DFT results

Formula, Symmetry, System, experiment, Method, Remark, Result
orthorhombic ThTeF2, Pmmn, -, -, hybrid DFT (HSE06), -, calculated E_g (direct) 2.105 eV
trigonal SnTi2S5Se, P3m1, -, -, r2SCAN+D3(BJ), -, DOS within ~0.2 eV of E_F 0.091 states/eV per atom
cubic InCuIrHf, F-43m, -, -, rMS-RPBEl, -, volume per atom 17 Å^3/atom
triclinic Zr2Hf4Mg3N3, P-1, -, -, PET-OMAD-S (machine-learned potential), -, G_VRH 60.56 GPa; modulus of elasticity (Hill average) 151.5 GPa; Γ-point frequency of the computational cell's topmost phonon branch 529.7 cm-1; ν (Hill average) 0.251; v_L (polycrystal) 4.700 km/s; polycrystalline transverse sound velocity 2.710 km/s
hexagonal Cu2Sr2SiGe, P-6m2, -, -, DFT (PBEsol), -, K_0 61 GPa
TiMnRhSi, F-43m, -, -, hybrid DFT (HSE06), -, calculated E_g (direct) 1.784 eV; directional harmonic mean hole mass ⟨1/m_h*⟩⁻¹ 0.401 m_e; G_VRH 151.1 GPa; modulus of elasticity (Hill average) 375.3 GPa; elastic stiffness c11 447.8 GPa; elastic stiffness c12 140.2 GPa
cubic tetracalcium trialuminate (Ca4Al6O13), I-43m, -, volume 15.12 Å³/atom (diffraction), DFT (r2SCAN), -, volume per atom 15 Å^3/atom
KInS2, R-3m, -, -, DD-r2SCANH, -, calculated bandgap energy 3.5 eV
orthorhombic Zn6AuCu2Nb3, Cmmm, -, -, DFT (r2SCAN), -, volume per atom 15 Å^3/atom
NaPbIrH6, F-43m, -, -, DFT (PBEsol), -, volume per atom 11 Å^3/atom
tetragonal Sn2PtSrSi, I4mm, constrained to the BaPtSn2Si lattice, -, DFT (PBEsol), -, average nearest-neighbor distance ⟨d_NN⟩ 2.707 Å; mean bond length between the Sr site and its 17 nearest neighbours 3.574 Å
Zr2NbTe2, I4/mmm, -, -, rVV10, -, volume per atom 25 Å^3/atom
rhombohedral PbBaFr2F6, R3, -, -, DFT (r2SCAN), -, CBM effective mass 0.80 m_e
rhombohedral Zn3PtMg2, R-3m, -, -, AM05, -, volume per atom 16 Å^3/atom
MoC, Cmcm, -, -, HISS, -, lowest Γ-point phonon frequency excluding acoustic modes (imaginary reported as negative) 137.3 cm-1
monoclinic BiAlO3, C2/m, "biaxial ε_∥ = +2%, (001) plane", -, evGW0@r2SCAN, -, calculated E_g (direct) 4.843 eV
orthorhombic Al4Zn2La2SiGe, Amm2, -, -, vdW-DF2, -, calculated bandgap energy 0.0 eV
orthorhombic AlCuTi, Imma, -, -, DFT (LDA), -, magnetic moment 0.2 μB per atom
rhombohedral Ni2MoSi3, R3m, -, -, hybrid DFT (HSE06), -, calculated bandgap energy 0.0 eV
cubic AlIrHfMg, F-43m, -, -, DFT (r2SCAN), -, ε(0) 33
Cd2HgZnTe4, Pm, -, -, BEEF-vdW, -, G_VRH 13.09 GPa; modulus of elasticity (Hill average) 34.64 GPa; Γ-point frequency of the computational cell's topmost phonon branch 143.7 cm-1; ΔE_mix vs. Amm2 Cd3ZnTe4 and Amm2 Hg3ZnTe4 1.218 meV/atom; ν (Hill average) 0.323; v_L (polycrystal) 2.932 km/s
cubic PdPtTiMg, F-43m, -, -, HSE12s, -, calculated bandgap energy 0.0 eV
rhombohedral divanadium carbide (V2C), R-3m, -, "V2C (β, hexagonal, P63/mmc): formation enthalpy -147.4 kJ/mol, or -0.5092 eV/atom (298 K)", DFT (PBEsol), -, formation energy from the elements -0.5 eV/atom
cubic GaAgZr6, Pm-3, -, -, SevenNet-l3i5 (machine-learned potential), -, formation energy from the elements -0.2 eV/atom
hexagonal Al2AgAuTi2, P-6m2, -, -, EAM (force field), -, G_VRH 23.89 GPa; modulus of elasticity (Hill average) 66.12 GPa; elastic stiffness c11 140.7 GPa; elastic stiffness c12 82.81 GPa; elastic stiffness c13 57.83 GPa; elastic stiffness c33 177.4 GPa
NbS2, R-3m, at 0.5 GPa, -, BEEF-vdW, -, lowest Γ-point phonon frequency excluding acoustic modes (imaginary reported as negative) 206.5 cm-1
cubic AlCu4Y, F-43m, -, -, DFT (r2SCAN), -, ρ 6.977 g/cm3; average nearest-neighbor distance ⟨d_NN⟩ 2.628 Å; a 7.063 Å; mean bond length between the Y site and its 16 nearest neighbours 2.962 Å
trigonal Pb2In7, P-31m, -, -, DFT (r2SCAN), doubtful, DOS within ~0.2 eV of E_F 0.455 states/eV per atom
orthorhombic Zn5Mo, Cmmm, -, -, DFT (r2SCAN), -, lowest Γ-point phonon frequency excluding acoustic modes (imaginary reported as negative) 114.7 cm-1
NbW3, Immm, at 8 GPa, -, MS-B86bl, -, DOS within ~0.2 eV of E_F 0.375 states/eV per atom; average band velocity magnitude at E_F 8.143 10⁵ m/s
CaF2-type cobalt disilicide, -, -, -, PBEsol+DMFT, -, largest screened d-shell local moment in the paramagnetic phase 0.033 μB; max. d-shell μ_inst 1.273 μB; quasiparticle mass renormalisation 1.107
Co2NiCu3Sn6, R-3, at 16 GPa, -, DFT (PBEsol), without LO-TO splitting, maximum zone-center phonon frequency (no LO-TO splitting) 315 cm-1